DFT results

[r2SCAN+rVV10] Sr3LaBi3 (space group R3c): ρ = 6.72 g/cm^3, formation energy ΔEcp relative to the most competing phases = -35 meV atom⁻¹, cohesive energy (E_coh) = 3.72 eV/atom
[DFT-r2SCAN] ZrNb9 (space group P4/m, tetragonal), (310)-oriented surface: γ_surf = 2.13 J m-2
[DFT-PBEsol] Ta2NbNi2RuB4 (space group Pmm2, orthorhombic), (112)-oriented surface, non-spin-polarized: γ_surf = 3.00 J m-2
[r2SCAN, for the best-conducting or the mean polarisation] In2AlO2 (space group P-3m1, trigonal): ħω_p of the lowest plasmon (most conductive polarisation or polarisation average) = 6.59 eV
[r2SCAN+rVV10] Ag4CuI5 (space group P-1, triclinic): calculated min. direct gap = 1.67 eV
[DFT-r2SCAN] Pb2GeO6 (space group P4_2/mnm, tetragonal), temperature: 300, grain: 50: 4ph scattering rate Γ_4ph normalised by the total rate for heat-carrying modes at 300 K (BTE with r2SCAN force constants) = 7.4 %, MFP below which phonons contribute 50% of κ_lat at 300 K (r²SCAN, BTE) = 29.6 nm, ratio of polycrystalline to single-crystal lattice thermal conductivity for 50 nm grains at 300 K in r2SCAN = 60 %
[Boltzmann equation in PET-MAD, on a structure that the potential relaxed and DFT didn't] LiCaN (space group Pna2_1, orthorhombic), temperature: 300: average phonon thermal conductivity at 300 K from Boltzmann transport with an ML potential = 2.28 W/m·K, lattice contribution to the thermal conductivity at 300 K, maximum over all directions (Boltzmann transport, machine-learnt potential) = 2.73 W/m·K, lattice contribution to the thermal conductivity at 300 K, minimized over direction (Boltzmann equation, ML interatomic potential) = 1.84 W/m·K, highest-to-lowest directional ratio of lattice thermal conductivity κl at 300 K obtained by solving the BTE with a machine learning potential (MLP) = 1.48, direction-averaged LTC in the isotopically pure limit at 300 K (MLP-based phonon BTE) = 2.29 W/m·K, phonon ⟨Γ/ω⟩ at 300 K (MLIP, BTE) = 3.92 %
[DFT-r2SCAN] Ca2Zr7O16 (space group R-3, rhombohedral) (remark: without LO-TO splitting): highest Γ-point phonon frequency = 785 1/cm
[r2SCAN+rVV10] Ba7(O2)8 (space group I4/mmm) (remark: the magnetic order is undecided): maximum local magnetic moment = 0.14 μB, magnetization = 0.06 T, magnitude of the spin polarization at the Fermi level = 100 %
[DFT-r2SCAN] Rb4Au3Br (space group Im-3m, cubic), temperature: 300, carriers: holes, doping: 19: hole mobility μh at 300 K along the second-highest-mobility axis (AMSET) = 33 cm²/(V s), relative contribution of polar optical phonons to hole scattering in the pure crystal at 300 K = 100 %, Fröhlich scattering rate for holes in the pristine material at 300 K = 173.6 per ps, hole mobility at p = 10¹⁹ cm⁻³ and 300 K (AMSET) = 90 cm²/(V s), σ (p = 10¹⁹ cm⁻³, 300 K, AMSET) = 144 S/cm, maximum p-type power factor along the best axis at 300 K from AMSET = 3.3 μW/(cm K²)
[DFT-r2SCAN] Fe3Si (space group Fm-3m): calculated band gap = 0.00 eV; vs observed: band gap = 0 eV (metallic, no gap)
[DFT-r2SCAN] Li2ScAlS4 (space group C2, monoclinic), (110)-oriented surface: γ_surf = 0.39 J m-2
[r2SCAN+U] FeSn2SbO8 (space group Cmmm), (110) surface: γ_surf = 1.38 J m-2
[GLLB-SC] orthorhombic strontium tin oxide (space group Pnma, orthorhombic): calculated energy gap at the GLLB-SC level = 4.10 eV; vs observed: band gap = 3.9 eV (powder, 295 K, UV-Vis-NIR reflectance)
[DFT-r2SCAN] HfSn3O8 (space group Immm, orthorhombic): ρ = 7.49 g/cm^3, cohesive energy (E_coh) = 5.56 eV/atom
[DFT-r2SCAN] CrV3N4 (space group P-6m2, hexagonal): average volume per atom = 8.3 Å³ per atom